{"formula": "AlOs2O6", "sg": "No. 11", "xc": "r²SCAN", "average volume per atom [Å^3/atom]": 10}
{"formula": "LiCoMn2O6", "sg": "No. 146", "xc": "r2SCAN+U", "average volume per atom [Å^3/atom]": 9}
{"formula": "Rh3TlB", "sg": "No. 221", "xc": "r²SCAN", "average volume per atom [Å^3/atom]": 14}
{"formula": "Cs3Co4O8", "sg": "No. 8", "xc": "r2SCAN+U", "average volume per atom [Å^3/atom]": 20}
{"formula": "Nb2I3Br5", "sg": "No. 8", "xc": "r2SCAN+rVV10", "average volume per atom [Å^3/atom]": 32}
{"formula": "LiCu2F6", "sg": "No. 5", "xc": "r²SCAN", "average volume per atom [Å^3/atom]": 10}
{"formula": "HoCu2Si2", "sg": "I4/mmm", "xc": "r²SCAN", "average volume per atom [Å^3/atom]": 15}
{"formula": "Y2Cu2CdTe5", "sg": "R3m", "xc": "r²SCAN", "average volume per atom [Å^3/atom]": 30}
{"formula": "Ba8PdP", "sg": "P-6m2", "xc": "r²SCAN", "average volume per atom [Å^3/atom]": 56}
{"formula": "VCo5PdPt", "sg": "No. 38", "xc": "r²SCAN", "average volume per atom [Å^3/atom]": 12}
{"formula": "Tl2Cd3(CN2)4", "sg": "C2/m", "xc": "r2SCAN+rVV10", "average volume per atom [Å^3/atom]": 15}
{"formula": "LiRuSn4", "sg": "I4/mcm", "xc": "r²SCAN", "average volume per atom [Å^3/atom]": 21, "measured": "volume = 20.43 Å³/atom (diffraction)"}
{"formula": "Mg9Ni4Al2O16", "sg": "No. 123", "xc": "r2SCAN+U", "average volume per atom [Å^3/atom]": 9}
{"formula": "La5S4Cl", "sg": "No. 87", "xc": "r²SCAN", "average volume per atom [Å^3/atom]": 25}
{"formula": "K4BaS3", "sg": "No. 166", "xc": "r²SCAN", "average volume per atom [Å^3/atom]": 33}
{"formula": "full-Heusler Ni2HfSn", "sg": "No. 225", "xc": "r²SCAN", "average volume per atom [Å^3/atom]": 15, "measured": "volume = 15.19 Å³/atom (diffraction)"}